DFT results

## ZrSc₂N₃ (Immm, orthorhombic)
PET-OMat-S (machine-learned potential) results
volume: 11.7 Å³/atom

## LaNi4Ga (P-6m2)
PET-OMat-S (machine-learned potential) results
volume: 15.0 Å³/atom

## α-cristobalite SiO₂
DFT-PBE results
volume: 15.4 Å³/atom
experiment: volume 14.35 Å³/atom (diffraction)

## Si₂COS (Cc, monoclinic)
SevenNet-l3i5 (machine-learned potential) results
volume: 16.4 Å³/atom

## FeCoPtNi (P4mm, tetragonal)
DFT (LDA) results
volume: 11.6 Å³/atom

## CoCuSi₄ (R-3m, rhombohedral)
DFT-PBE results
volume: 13.8 Å³/atom

## L12 ScPd₃ (Pm-3m, cubic)
PET-OMat-S (machine-learned potential) results
volume: 16.1 Å³/atom
experiment: volume 15.79 Å³/atom (diffraction)

## KNbS₃ (R3m, rhombohedral)
DFT-PBE results
volume: 24.2 Å³/atom

## Ni2Cu3 (C2/m)
DFT-PBEsol results
volume: 10.8 Å³/atom

## CeRuPO (P4/nmm)
DFT-PBEsol results
volume: 15.5 Å³/atom

## rh-In₂O₃
r²SCAN+D3(BJ) results
volume: 12.7 Å³/atom
experiment: volume 12.61 Å³/atom (diffraction)

## Sn₂Si₃Ge₄C (P3m1, trigonal)
DFT-PBE results
volume: 22.5 Å³/atom

## LiScO₂ (P4₁2₁2, tetragonal)
DFT-PBEsol results
volume: 12.8 Å³/atom

## NbW₂Mo₃ (Cmm2, orthorhombic)
DFT-PBE results
volume: 16.3 Å³/atom

## PdNi₂Si₆ (Fmmm, orthorhombic)
DFT-PBEsol results
volume: 14.0 Å³/atom

## Pt2SiGe (Pmc21)
DFT-PBE results
volume: 16.2 Å³/atom